| crystal | symmetry | lab value | method | remark | calculated E<sub>g</sub> [eV] |
|---|---|---|---|---|---|
| Zr<sub>4</sub>C<sub>3</sub>N | Pm-3m | - | DFT (r2SCAN) | - | 0.0 |
| InAs (indium arsenide) | Pbam | InAs (zinc blende, F-43m): band gap = 0.36 eV | hybrid DFT (HSE06) | - | 0.4 |
| indium gallium nitride In<sub>2</sub>GaN<sub>3</sub> | Cmc2<sub>1</sub> | - | DD-RSH-CAM with spin-orbit coupling | - | 1.4 |
| NaSr<sub>3</sub>LaTi<sub>5</sub>O<sub>15</sub> | I-42m | - | DFT (r2SCAN) | - | 2.4 |
| Li3Mg2Be2Al3S10 | P21 | - | GW (G₀W₀@r2SCAN) | - | 6.1 |
| Na2TeO3 | P21/c | - | r2SCAN+rVV10 | - | 3.6 |
| cesium tin niobium oxide CsSn<sub>2</sub>Nb<sub>3</sub>O<sub>10</sub> | Pmc2<sub>1</sub> | - | DFT (r2SCAN) | - | 1.5 |
| cesium-I | - | band gap = 0 eV (bcc, a metal, no gap) | r2SCAN+rVV10 | - | 0.0 |
| CaYAlO<sub>4</sub> (CALYO) | Pnma | - | hybrid DFT (HSE06) | - | 5.6 |
| Mg2Sc2O5 | Pbam | - | DFT (r2SCAN) | - | 3.9 |
| Ag<sub>32</sub>O<sub>15</sub>N<sub>16</sub>TeS<sub>8</sub> | P1 | - | r2SCANh | - | 1.6 |
| KNaTlGaF6 | P42/mmc | - | DD-r2SCANH with spin-orbit coupling | - | 8.2 |
| Sr<sub>3</sub>Al<sub>2</sub>O<sub>5</sub>F<sub>2</sub> | I4/mmm | - | hybrid DFT (HSE06) | - | 5.0 |
| 2H-WS2 | P63/mmc | band gap = 1.4 eV (layered van der Waals crystal, 300 K, ionic liquid-gated ambipolar transistor transfer curves) | hybrid DFT (HSE06) | - | 1.8 |
| K<sub>3</sub>SiS<sub>3</sub> | C2/m | - | hybrid DFT (HSE06) | - | 3.9 |
| AcSBr | Pnma | - | r2SCAN+rVV10 | - | 3.2 |
| PbS (lead(II) sulfide) | P6<sub>3</sub>/mmc | PbS (Fm-3m): band gap = 0.41 eV (bulk) | hybrid DFT (HSE06) | - | 0.6 |
| lithium molybdenum oxide LiMoO<sub>2</sub> | P-1 | - | HSE06 with spin-orbit coupling | - | 1.7 |
| GaN | Pm-3n | GaN (hexagonal, P63mc): band gap = 3.4 eV | hybrid DFT (HSE06) | - | 2.8 |
| LiGdSiO4 | P4122 | - | hybrid DFT (HSE06) | - | 4.9 |
| Li<sub>2</sub>CaMgAl<sub>2</sub>N<sub>4</sub> | P-1 | - | hybrid DFT (HSE06) | - | 4.4 |
| NaAlO<sub>2</sub> (sodium aluminate) | Cm | - | hybrid DFT (HSE06) | - | 4.5 |
| Tm2SiO5 | P-1 | - | DFT (r2SCAN) | 4f levels left out | 5.3 |
| Re-Co-Os compound ReCoOs<sub>2</sub> | Pmmn | - | DFT (r2SCAN) | - | 0.0 |